First-principles data

| Crystal | Symmetry | Case | Method | Calculated minimum direct band gap [eV] | observed |
|---|---|---|---|---|---|
| SnS2 (tin disulfide) | Fd-3m, No. 227 | - | GGA-PBEsol | 1.145 | SnS2 (CdI2 type (C6), P-3m1): smallest direct gap = 2.88 eV (direct transition, optical absorption) |
| CuPt-ordered InAlP2 | R3m | (11-20) surface, 8.1 Å film | GGA-PBE | 1.752 | In0.5Al0.5P (zincblende random alloy, F-43m): smallest direct gap = 2.6 eV (film, low-temperature optical absorption) |
| NaAsF6 | - | (001) film, about 8 Å thick (on the ordered crystal's own axes), with Br for the outermost F | HSE06 | 4.509 | - |
| antifluorite lithium telluride | Fm-3m, No. 225 | (111) facet, 3.7 Å film | HSE06@PBE | 3.750 | - |
| O4SiSn | Cmmm, No. 65 | (010) facet, 6.4 Å film | HSE06@PBE | 3.377 | - |
| K2PtF6 (potassium hexafluoroplatinate(IV)) | P-3m1, No. 164 | - | HSE06@PBE | 4.681 | - |
| Na3I2Br | P-6m2 | (11-20) surface, 4.3 Å film | HSE06 | 5.100 | - |
| indium copper oxide (InCu3O2) | R-3m, No. 166 | (0001) facet, 9.8 Å film | GGA-PBE | 0.161 | - |
| AlTaO4 | I41md | (110) surface, 9.2 Å film | HSE06@PBE | 4.975 | - |
| indium aluminum nitride (InAlN2) | P3m1, No. 156 | (11-20) facet, 5.0 Å film | HSE06@PBE | 1.653 | Al0.5In0.5N (alloy, wurtzite, P63mc): optical gap = 2.56 eV (film, sputtered on sapphire, degenerate n-type 10^20-10^21 cm-3, Burstein-Moss shifted) |
| GeO4Sn | P-42_1m, No. 113 | - | HSE06@PBE | 2.795 | - |
| Hf2S4Se2Zr | C2/m, No. 12 | 2D slab, 2 layers | HSE06@PBE | 1.908 | - |
| B2AlN3 | I-4m2 | (100) surface, 5.4 Å film | PBE0@PBE | 5.035 | - |
| mercury zinc telluride (HgZn2Te3) | P3m1, No. 156 | - | GGA-PBEsol | 0.226 | - |
| SnO2 | P3221 | - | GGA-PBE | 1.621 | SnO2 (P42/mnm): band gap = 3.6 eV (300 K, optical) |
| beta-NNbO | - | (010) facet, 5.0 Å film | HSE06@PBE | 2.047 | NNbO (P21/c): band gap = 2.1 eV (film) |
| ε-gallium selenide | - | 2D slab, 1 layer | HSE06@PBE | 2.943 | bulk GaSe (ε, P-6m2): smallest direct gap = 2.03 eV (single crystal, 300 K, from excitonic lineshape fit to absorption edge, E perpendicular to c, optical absorption) |
| Sb2Te3 (antimony telluride) | Pnma, No. 62 | - | HSE03 | 0.618 | - |
| zinc titanium oxide (Zn2Ti3O8) | R-3m, No. 166 | - | LDA | 2.006 | - |
| In2SSe | R3m, No. 160 | 2D slab, 3 layers | PBE0@PBE | 2.189 | - |
| Li2HfF6 (lithium hexafluorohafnate) | P-31m, No. 162 | (11-20) facet, 10.1 Å film | HSE06@PBE | 7.043 | - |
| InGaAl2N4 | Cm | - | PBE0@PBE | 3.724 | - |
| WZ indium phosphide | - | (11-20) facet, 8.4 Å film | GGA-PBE | 1.436 | InP (P63mc): band gap = 1.42 eV (nanostructure, 300 K, photoluminescence) |
| rutile magnesium fluoride | P4_2/mnm, No. 136 | (110) facet, 16.4 Å film | r2SCAN+D4 | 6.992 | bulk MgF2 (P42/mnm): band gap = 12.0 eV |